Simulation summary

In experiments on BiOBr (P4/nmm), the volume is 20.64 Å³/atom (diffraction).
Task: estimate the DFT (PBE) result for tetragonal bismuthyl bromide [P4/nmm, No. 129].
Answer: mean atomic volume 24.6 Å³ per atom

Measurements on ThRu2 (Fd-3m) find a volume of 18.67 Å³/atom (diffraction).
Q: What does DFT (PBEsol) give for ThRu2 [P6_3/mmc, No. 194]?
A: The mean atomic volume is 18.1 Å³ per atom.

Task: estimate the DFT (PBE) result for Re3S2I2Br3 [I4, No. 79].
Answer: mean atomic volume 36.6 Å³ per atom

Q: What does DFT (PBE) give for Hf2Rh [I4/mcm, No. 140]?
A: The mean atomic volume is 19.7 Å³ per atom.

Q: What does r2SCAN+rVV10 give for K2BiBr6 [P2_1/c, No. 14]?
A: The mean atomic volume is 33.3 Å³ per atom.

Task: estimate the r2SCAN meta-GGA result for MgZr2N3 [Immm, No. 71].
Answer: mean atomic volume 11.6 Å³ per atom

Experimentally, Cs2P3 (Fmmm) has a volume of 35.29 Å³/atom (diffraction).
Task: estimate the r2SCAN+rVV10 result for Cs2P3 [R-3c, No. 167].
Answer: mean atomic volume 34.2 Å³ per atom

Q: What does DFT (PBE) give for Zr2ZnGa7 [Pmmm, No. 47]?
A: The mean atomic volume is 17.9 Å³ per atom.

Task: estimate the r2SCAN meta-GGA result for Hf3Pd2 [I4/mmm, No. 139] (ISPIN = 1).
Answer: mean atomic volume 18.9 Å³ per atom

In the lab, VP2O7 (P21) shows a volume of 12.38 Å³/atom (diffraction).
Q: What does DFT (PBE) give for VP2O7 [Cm, No. 8]?
A: The mean atomic volume is 9.6 Å³ per atom.

Task: estimate the r2SCAN meta-GGA result for URuSb2 [P4/nmm, No. 129].
Answer: mean atomic volume 22.9 Å³ per atom

Q: What does r2SCAN+rVV10 give for CeBi3O4Br4 [Pmm2, No. 25]?
A: The mean atomic volume is 21.0 Å³ per atom.

Q: What does r2SCAN meta-GGA give for CaVHO2 [I4/mcm, No. 140]?
A: The mean atomic volume is 10.5 Å³ per atom.

As measured, Cu2Mn3O8 (C2/m) has a volume of 10.04 Å³/atom (diffraction).
Q: What does DFT (PBE) give for Cu2Mn3O8 [C2/m, No. 12]?
A: The mean atomic volume is 10.3 Å³ per atom.

Task: estimate the r2SCAN meta-GGA result for IrSiS [P2_1/c, No. 14].
Answer: mean atomic volume 15.9 Å³ per atom

Task: estimate the r2SCANh result for CdGa2GeN4 [I-4].
Answer: mean atomic volume 12.1 Å³ per atom